Computed values

crystal	symmetry	system	experiment	method	remark	result
rock-salt SiC	Fm3̄m	-	SiC (R3m): volume 10.33 Å³/atom (diffraction)	SCAN	-	V/N 8 Å³ per atom
orthorhombic Ga₂BP₃	Imm2	(001) plane strained biaxially by +3%	-	r2SCAN+D4	-	hole effective mass mh* harmonically averaged over directions 0.240 mₑ; ΔE vs. the undeformed cell 18.05 meV/atom; mean in-plane normal stress in the tension-positive convention 5.479 GPa
tetragonal Mn₂FePt₉	P4/mmm	-	-	PBE	-	formation energy -0.3 eV/atom
rhombohedral MgCdSe₂	R3m	+1% (101̄0) biaxial strain, out-of-plane dimension fixed	-	PBE	-	frequency of the lowest Γ-point optical mode (negative values denote imaginary frequencies) 46.29 cm-1
hexagonal Co₄GeSi	P6̄m2	constrained to the Pd₄GeSi lattice	-	r²SCAN	-	net magnetic moment μ 1.1 μ_B/atom
hexagonal SrAlGa	P6̄m2	-	-	PET-OMat-S (machine-learned potential)	-	formation energy -0.4 eV/atom
high quartz (SiO₂)	-	[11̄00], [112̄0] shear strain component = +2.25%	-	PBEsol	-	ΔE vs. the undeformed cell 1.201 meV/atom; tangential stress 1.242 GPa
TiVCr2C2	P4mm	-	-	LDA	-	computed energy band gap 0.0 eV
cubic K₂SiF₆	Fm3̄m	-	-	PBEsol	-	static dielectric constant κ 6
trigonal GaAlNAs	P3m1	constrained to the GaAlNP lattice	-	PBEsol	doubtful: differences from other cells or methods may come from unequal k-meshes, smearings or other settings; without LO-TO splitting	highest optical phonon frequency at Γ 571 cm-1
4H-Ag	P63/mmc	-	volume 18.04 Å³/atom (diffraction)	LAK	-	V/N 19 Å³ per atom
LiSbO2	Pmma	+1% biaxial strain in the (001) plane	-	PET-OMAD-S+D3(BJ) (machine-learned potential)	doubtful: it relaxed to a cell whose proportions differ from the given one's by over 8%	V/N 12 Å³ per atom
orthorhombic ZnGaAlO₄	Imma	-	-	PBEsol	-	bulk modulus K 194 GPa
tetragonal CoNi	P4/mmm	(001) plane strained biaxially by +0.75%	-	PBEsol	-	computed energy band gap 0.0 eV
tetragonal CuCd₂GaS₄	I4̄2m	-3.6% (100) biaxial strain, out-of-plane dimension fixed	-	PBE	-	ΔE vs. the undeformed cell 26.90 meV/atom; mean in-plane normal stress in the tension-positive convention -5.788 GPa
cubic SrCoO₃	-	(001) plane strained biaxially by +1%	-	PBEsol	-	computed energy band gap 0.0 eV